LDA gives SnYAs2 (P4/mmm) a volume of 23.4 Å³/atom.

rSCAN gives CrB-type YGe (Cmcm) a density of states within about 0.2 eV of the Fermi level of 0.459 states/eV per atom and a mean Fermi velocity of 4.949 10⁵ m/s.

LDA predicts that CdAg2SiSe4 (I-42m) has a formation energy of -0.29 eV/atom.

PET-OMat-S (machine-learned potential) gives SnPbAgNaCl6 (R3) a shear modulus (Hill average) of 4.10 GPa, a Young's modulus (Hill average) of 11.48 GPa, an elastic constant C11 of 26.81 GPa, an elastic constant C12 of 19.93 GPa, an elastic constant C13 of 14.85 GPa and an elastic constant C33 of 22.82 GPa.

rVV10 predicts that 1T-hafnium disulfide (P-3m1) has a volume of 22.7 Å³/atom.

MACE-MPA-0 (machine-learned potential) gives Zn5MgS2Se2Te2 (C2) a shear modulus (Hill average) of 21.00 GPa, a Young's modulus (Hill average) of 55.27 GPa, a highest zone-centre vibration of the computed cell of 289.8 cm⁻¹, an energy of mixing from Mg3SSeTe and Zn3SSeTe in the Imm2 structure of -8.008 meV/atom, a Poisson's ratio (Hill average) of 0.316 and a longitudinal speed of sound in a polycrystal of 4.128 km/s.

LDA gives ordered Cs2S0.5Se0.5 (R-3m) (remark: doubtful) a hole mass (harmonic mean over directions) of 2.049 m_e.

r2SCAN gives Si6CSn2Ge3 (C2) (+1.6% (001) biaxial strain) (remark: without LO-TO splitting) a highest zone-center phonon of 609 cm-1.

SevenNet-l3i5 (machine-learned potential) gives AgPtCd2 (P4/mmm) a volume of 18.5 Å³/atom.

PBEsol predicts that Ag2SrO2 (I41/amd) (remark: doubtful: two programs disagree under PBEsol) has a lowest optical phonon at the zone centre (negative if imaginary) of 30.85 cm⁻¹.

PET-MAD-S 1.6 (machine-learned potential) predicts that AlKS2 (I-4m2) (remark: without LO-TO splitting) has a highest zone-center phonon of 491 cm-1.

r2SCAN+D3(BJ) predicts that Ba2As2O7 (Imma) has a volume of 13.0 Å³/atom.

r2SCAN gives Co2RhNb (P4/mmm) a formation energy of -0.17 eV/atom.

rVV10 gives SNF (P-421c) (2 GPa) a lowest optical phonon at the zone centre (negative if imaginary) of 58.81 cm⁻¹.

In experiments on unstrained V2Lu2O7 (Fd-3m), the ordered moment is 0.97 μB (powder, for V, 5 K, SQUID saturation moment per V). r2SCAN+D3(BJ) predicts that pyrochlore V2Lu2O7 (+2.4% uniaxial deformation along [110], cell otherwise fixed) has a density of states within about 0.4 eV of the Fermi level of 0.214 states/eV per atom, a spin polarisation near the Fermi level of 99.97 %, a largest spin moment on one atom of 0.893 μB, an energy relative to the unstrained cell of 6.472 meV/atom and a uniaxial stress, positive in tension of 7.654 GPa.

PET-OMat-S (machine-learned potential) gives RhV6Si (Pm-3) a lowest optical phonon at the zone centre (negative if imaginary) of 157.3 cm⁻¹.

HSE06 predicts that Ta2YLaO8 (C2) has a calculated band gap of 5.68 eV.

PBEsol gives K6B2AsP3 (P1) a formation energy of -0.36 eV/atom.

HSE06 gives ZrSn2Ga (I4/mmm) a formation energy of -0.23 eV/atom.

Experimentally, SnS (Pnma) at ambient pressure has a volume of 24.19 Å³/atom (diffraction). optB88-vdW gives α-tin monosulfide (4 GPa) a volume of 22.9 Å³/atom.

As measured, unstrained CoSi2 (Fm-3m) has a volume of 12.87 Å³/atom (diffraction). CHGNet 0.3.0 (machine-learned potential) gives fluorite-type cobalt disilicide (Fm-3m) (-3% [111] uniaxial strain) a volume of 12.8 Å³/atom.

HSE06 predicts that InLiNa4O4 (C2) has a volume of 14.4 Å³/atom.

HSEsol predicts that Al2BP2As (P3m1) ((10-10) in-plane biaxial strain of -1.5%, no out-of-plane cell relaxation) has a calculated band gap of 1.56 eV.

r2SCAN gives Hf3GeO8 (P-43m) a bulk modulus of 255 GPa.